First-principles data

PBEsol gives Sn3GeO8 (C2/m) (+1% biaxial strain in the (001) plane) a hole eff. mass (directional harmonic avg.) of 1.448 m_e, an E(ε) − E(0) of 1.770 meV atom⁻¹ and a mean in-plane stress σ_∥ (positive = tensile) of 2.681 GPa.

PBEsol gives SnSi5Ge6 (Pmm2) (+1.5% uniaxial strain parallel to [010]) an E(ε) − E(0) of 2.035 meV atom⁻¹ and a uniaxial stress (tension positive) of 1.914 GPa.

PBE gives wurtzite aluminum phosphide (+1% uniaxial strain parallel to [1-100]) a lattice parameter a of 3.914 Å, a cell length c of 6.371 Å, a theoretical density of 2.292 g cm⁻³, a mean nearest-neighbor separation of 2.385 Å, a distance from phosphorus to the closest atom in its first coordination shell of 2.385 Å and a distance from P to its farthest first-shell neighbor of 2.393 Å. When unstrained AlP (cubic, F-43m) is measured, the density is 2.4 g/cm³ (300 K).

LDA gives Zn5S4Se (Imm2) a hole eff. mass (directional harmonic avg.) of 0.335 m_e.

PET-OMAD-S (machine-learned potential) predicts that Hf2ZrC3 (P-3m1) has an average volume per atom of 12.4 Å³/atom.

PET-OMat-S (machine-learned potential) predicts that NbSiP (P4/nmm) (constrained to the NbSiAs lattice) has a Hill-averaged shear modulus G_H of 92.11 GPa, a Young's modulus (Voigt–Reuss–Hill average) of 222.1 GPa, a c11 of 241.3 GPa, a c12 of 69.98 GPa, a c13 of 53.88 GPa and a c33 of 294.3 GPa.

Stillinger-Weber (force field) gives Hg6S2Se3Te (P3m1) a minimum optical phonon frequency ω_min at the Γ point (imaginary modes negative) of 21.73 cm^-1.

MACE-MPA-0 (machine-learned potential) gives 4H-silicon carbide (biaxially strained by +1.5% in the (0001) plane) an E(ε) − E(0) of 8.405 meV atom⁻¹ and a mean in-plane stress σ_∥ (positive = tensile) of 8.302 GPa.

PBE gives half-Heusler MgAuSn (pressurized to 6 GPa) a lattice parameter a of 6.354 Å, a theoretical density of 8.803 g cm⁻³, a mean nearest-neighbor separation of 2.751 Å, a distance from gold to the closest atom in its first coordination shell of 2.751 Å, a distance from Au to its farthest first-shell neighbor of 2.751 Å and a change in cell volume of -7.025 %. Experiment gives MgAuSn (filled zinc blende type, F-43m) at ambient pressure a = 6.41 Å.

rSCAN gives AuGaNBr (R3m) (remark: doubtful) a mean carrier speed at the Fermi energy of 2.448 10⁵ m/s.

HSE06 gives hexagonal cadmium telluride (P63mc) a theoretical VBM–CBM gap of 1.35 eV. In the lab, CdTe (P63mc) shows a band gap of 1.47 eV (film, UV-Vis absorption).

PBEsol predicts that LiCoF4 (P21/c) (FM) (remark: doubtful: it includes the strain energy of another functional's geometry) has an E_f of -2.11 eV per atom.

vdW-DF-cx gives boron nitride (BN) (Fmm2) (+2% strain along [010], no Poisson relaxation) a minimum optical phonon frequency ω_min at the Γ point (imaginary modes negative) of 703.4 cm^-1.

PET-OMat-S (machine-learned potential) predicts that L10 PdPt (P4/mmm) (remark: without LO-TO splitting) has a highest phonon wavenumber at q = 0 (without LO–TO splitting) of 200 cm^-1.

PBEsol predicts that Co2GeSi (P21) (+1.2% uniaxial strain along [001]) has a distance from Si to its farthest first-shell neighbor of 2.818 Å and an average transverse strain of -0.352 %.

PBEsol gives Ni5Zn2Al3 (P4/mmm) a theoretical VBM–CBM gap of 0.00 eV.

PBE predicts that 2H-indium arsenide has a theoretical density of 5.317 g cm⁻³, a mean nearest-neighbor separation of 2.677 Å, a lattice parameter a of 4.367 Å, a cell length c of 7.175 Å and an average As-site bond length (4 nearest neighbors) of 2.680 Å. In experiments on it, a = 4.274 Å (wurtzite). In experiments on InAs (cubic, F-43m), the density is 5.667 g/cm³ (300 K).

Stillinger-Weber (force field) gives Cd3Zn3TeS2Se3 (P31m) a c44 of 30.81 GPa, a Hill-averaged Poisson ratio of 0.277, a longitudinal wave velocity of the polycrystalline aggregate of 4.556 km/s, a v_t (polycrystal) of 2.531 km/s and a Θ_D (elastic) of 286.6 K.

PET-OMAD-S+D3(BJ) (machine-learned potential) predicts that Ca3SiSe (Imma) has a Hill-averaged shear modulus G_H of 17.97 GPa, a Young's modulus (Voigt–Reuss–Hill average) of 46.92 GPa, a Hill-averaged Poisson ratio of 0.305, a longitudinal wave velocity of the polycrystalline aggregate of 4.937 km/s, a v_t (polycrystal) of 2.613 km/s and a Θ_D (elastic) of 284.1 K.

PBE predicts that rock-salt zirconium nitride has an E_f of -1.81 eV per atom. As measured, it has a formation enthalpy of -87 kcal/mol (298 K).

PBE predicts that TiSTe (P-3m1) (constrained to the MoSTe lattice) has a DOS within ~0.2 eV of E_F of 1.015 states/eV per atom, an electron spin polarization in an energy window around E_F of 4.25 % and a largest single-site spin moment (m_max) of 0.056 μ_B.

PW91 predicts that hafnium silicate (HfSiO4) (C2) (pressurized to 4 GPa) has an electron effective mass of 0.86 m_e.

PBE+D3(BJ) gives WMoS2Se2 (P3m1) (+2% (0001) biaxial strain, out-of-plane dimension fixed) a mean nearest-neighbor separation of 2.462 Å, a distance from molybdenum to the closest atom in its first coordination shell of 2.421 Å and a distance from Mo to its farthest first-shell neighbor of 2.536 Å.

PBE+D3 gives InGaSe2 (P63mc) (remark: without LO-TO splitting) a highest phonon wavenumber at q = 0 (without LO–TO splitting) of 278 cm^-1.

PBEsol gives RuMo3Si8 (Cmmm) (-1% uniaxial strain parallel to [010]) a DOS within ~0.4 eV of E_F of 0.322 states/eV per atom, an E(ε) − E(0) of 1.741 meV atom⁻¹ and a uniaxial stress (tension positive) of -3.690 GPa.

r2SCAN gives Ru2Co2NiSi10 (R3m) a lattice parameter a of 3.774 Å, a cell length c of 49.24 Å, a theoretical density of 5.410 g cm⁻³ and a mean nearest-neighbor separation of 2.330 Å.

vdW-DF-C09 predicts that copper(II) selenide (CuSe) (Cmcm) (biaxially strained by +0.8% in the (001) plane) has an average volume per atom of 19.7 Å³/atom. Experiment gives unstrained CuSe (P63/mmc) a volume of 19.31 Å³/atom (diffraction).

PBE0@PBE predicts that CsTlP2S6 (Imm2) (+2.4% biaxial strain in the (100) plane) has a theoretical VBM–CBM gap of 3.56 eV.

r2SCAN predicts that high quartz (silica) (+1.5% uniaxial strain parallel to [1-100]) has an average volume per atom of 13.7 Å³/atom. When unstrained SiO2 (P6222) is measured, the volume is 13.23 Å³/atom (diffraction).

r²SCAN+rVV10 predicts that W4S3Se5 (Cm) has a theoretical VBM–CBM gap of 0.92 eV.

PET-MAD-S 1.6 (machine-learned potential) predicts that HfZr4N5 (R-3m) has a minimum optical phonon frequency ω_min at the Γ point (imaginary modes negative) of 88.84 cm^-1.

SevenNet-l3i5 (machine-learned potential) gives In5Sb4As (R3m) a Hill-averaged shear modulus G_H of 13.10 GPa, a Young's modulus (Voigt–Reuss–Hill average) of 35.35 GPa, a c11 of 58.03 GPa, a c12 of 30.81 GPa, a c13 of 28.12 GPa and a c33 of 61.43 GPa.